Simulation summary

MgZnO2 in Pmc21 was studied in DFT-LDA, where its calculated lowest direct bandgap equals 1.799 eV. In the lab, MgZnO2 (alloy, P63mc) shows a band gap of 4.5 eV (film). Within GGA-PBEsol, a neutral nitrogen-site vacancy in Ca2NI in R-3m (28-atom cell, μi = μi(pure element)) is found to have a ΔEf of 3.37 eV. SiGe in Pmma was studied in PET-OMAD-S (machine-learned potential), where its average volume per atom equals 21.2 Å³ per atom. The (010) surface of TiTaW2 in Cmm2 (6.8 Å film) was studied in r2SCAN meta-GGA, where its workfunction equals 4.86 eV. TiMo2ReS8 in Pmm2 was studied in optB88-vdW, where its near-Fermi-level density of states (DOS, window half-width ≈ 0.4 eV) equals 0.442 states/eV per atom. Y4P2S3 in P-43m was studied in PET-MAD-S 1.6 (machine-learned potential), where its ΔEf equals -1.62 eV atom⁻¹. The (11-20) surface of BeSiP2 in R3m (9.0 Å film) was studied in GGA-PBEsol (remark: doubtful), where its workfunction equals 5.31 eV. a (010)-oriented h-TiAl2 surface (18.1 Å thin film) was studied in RPBE, where its near-Fermi-level density of states (DOS, window half-width ≈ 0.2 eV) equals 0.454 states/eV per atom. Ni3Pd5Ag2Cu2In4 in Cm was studied in SevenNet-0 (machine-learned potential), where its polycrystalline shear modulus in the Voigt-Reuss-Hill approximation equals 24.68 GPa, its Hill Young's modulus EH equals 69.58 GPa, its largest normal-mode wavenumber at the simulation cell's Brillouin-zone center equals 194.7 cm⁻¹ and its mixing energy relative to Ni4AgCuIn2 and Pd4AgCuIn2 in the Pm structure equals 13.60 meV per atom. Within GGA-PBEsol, the (001) face of reidite (zirconium(IV) silicate) in I4_1/a (10.5 Å thin film) is found to have an electron affinity (EA) of 3.33 eV. Within PET-OMat-S (machine-learned potential), vacancy-ordered double perovskite Rb2SnBr6 in Fm-3m is found to have a ΔEf of -1.36 eV atom⁻¹. The (11-20) face of carborundum (SiC) in P3m1 (9.3 Å thin film) was studied in HSE06 hybrid DFT (remark: doubtful: the step to a band edge, which was taken from another method's bands, may not hold here), where its calculated band-gap energy equals 0.00 eV. Experiment gives bulk SiC (phase not stated) a band gap of 2.3 eV (298 K, one of two polymorphs).